Simulation summary

Q: What does r²SCAN+D4 give for V6O13 (space group C2/m)?
A: The single-crystal elastic constant C33 is 280 GPa, the single-crystal elastic constant C44 is 64.1 GPa and the single-crystal elastic constant C66 is 55.2 GPa.

When WB2 (P63/mmc) is measured, the bulk modulus is 349 GPa (powder, ultrasonic).
Q: What does r²SCANh give for hP12-WB2 (space group P63/mmc)?
A: The incompressibility is 346 GPa.

Experimentally, Cs2SnI6 (Fm-3m) has a = 11.628 Å (293 K, diffraction).
Q: What does optB86b-vdW give for Cs2SnI6 (space group Fm-3m)?
A: The a-axis lattice constant is 11.599 Å.

Task: estimate the AM05 result for rock-salt ytterbium telluride.
Answer: single-crystal elastic constant C33 116 GPa, single-crystal elastic constant C44 19.9 GPa and single-crystal elastic constant C66 19.9 GPa

Task: estimate the PBE0 result for Cs2Sb (space group Pnma).
Answer: formation energy per atom -0.50 eV per atom

Task: estimate the RPBE result for KZn₄(BO₃)₃ (space group P2/c).
Answer: formation energy per atom -1.84 eV per atom

Measurements on CsCl (Pm-3m) find a = 4.11 Å (CsCl type).
Task: estimate the vdW-DF-cx result for alpha-cesium chloride (space group Pm-3m, No. 221).
Answer: a-axis lattice constant 4.080 Å

Q: What does r²SCAN+D4 give for Heusler Pd<sub>2</sub>TiSn?
A: The magnetic moment is 0.00 μB/atom.

In experiments on BiMnO3 (C2/c), the highest zone-centre phonon is 628 cm⁻¹ (monoclinic distorted perovskite, single crystal, 10 K, infrared reflectivity).
Q: What does PBEsol, harmonic, on the crystal relaxed again in that give for BiMnO3 (space group C2/c) (remark: without LO-TO splitting)?
A: The highest optical phonon frequency at Γ is 528 cm^-1.

Experimentally, Zr5Ge3 (P63/mcm) has a = 8.029, c = 5.594 Å (D8_8).
Task: estimate the GGA-PBEsol result for Zr<sub>5</sub>Ge<sub>3</sub> (space group P6<sub>3</sub>/mcm, No. 193).
Answer: a-axis lattice constant 8.016 Å

Experimentally, LaPO4 (P21/c) has a shear modulus of 52 GPa (monazite), a Young's modulus of 133 GPa (monazite) and a Poisson's ratio of 0.28 (monazite).
Task: estimate the HSE06 hybrid DFT result for LaPO4 (space group P21/c).
Answer: isotropic modulus of rigidity 52.2 GPa, E (polycrystalline average) 135 GPa, Poisson's ratio of a randomly oriented polycrystal 0.297, single-crystal elastic constant C11 245 GPa, single-crystal elastic constant C12 73.4 GPa and single-crystal elastic constant C13 71.6 GPa

Q: What does r2SCAN meta-GGA give for orthorhombic zinc germanium nitride (space group Pna2<sub>1</sub>, No. 33)?
A: The formation energy per atom is -0.30 eV per atom.